Calculations on orthorhombic VFeCuO5 (Pnma, #62) with HSE yield a calculated band gap of 3.20 eV. With r2SCAN linear response, we obtain for orthorhombic Mn2BaN2 (Pnma, #62) (transition: Néel) a mean-field Néel temperature by linear response of 2236 K, a Curie-Weiss temperature by linear response of -3603 K, a magnon bandwidth by linear response of 310 meV and a magnon speed by linear response of 81.2 km/s. Calculations on zircon-type praseodymium orthovanadate with HSE (remark: 4f levels left out) yield a calculated band gap of 4.62 eV. In the lab, it shows a band gap of 3.06 eV (optical absorption). With AMSET (on r2SCAN's bands), we obtain for tetragonal Zn2HgMgTe4 (I-4, #82) (light: sun, lifetime: 1, gap: HSE06, bands: semilocal) a mobility of electrons in the cell of 382.2 cm²/(V s) and a mobility of holes in the cell of 42.6 cm²/(V s). Calculations on cubic RhSbSe (P213, #198) with r2SCAN+rVV10 yield a shear modulus of 77 GPa and a Young's modulus of 193 GPa. With HSE, we obtain for LaTa2NbN6 (Pnma) a calculated least direct gap of 2.27 eV and a density of 8.52 g/cm³. Calculations on orthorhombic gallium monoxide (Pnnm, #58) with r2SCAN+rVV10 yield a volume of 13.9 Å³/atom. Calculations on the (210) surface of SrBr2 (Pbca) with r²SCAN yield a surface energy of 0.25 J/m2. With r2SCAN+rVV10, we obtain for InBi (Pnnm) a magnetic moment of 0.00 μB/atom. Calculations on BaSrZr2O6 (Imm2) with r²SCAN yield a volume of 14.4 Å³/atom. Calculations on the (401) monoclinic As2Se2S surface (C2/m, #12) with r2SCAN+rVV10 yield a surface energy of 0.21 J/m2. With r²SCAN, we obtain for the (010) orthorhombic barium sulfate surface (Cmcm, #63) an ionization potential of 6.99 eV. Calculations on AuHfTiO5 (P-1) with r2SCAN+U yield a volume of 12.8 Å³/atom. With r2SCAN+rVV10, we obtain for monoclinic IrSnS4 (C2/m, #12) a volume of 22.9 Å³/atom. Calculations on tetragonal NiMnCrNbTi (P4mm, #99) with r²SCAN yield a volume of 13.8 Å³/atom. Calculations on the (100) surface of Pa2Se3 (Pnma) with r²SCAN yield a surface energy of 0.81 J/m2.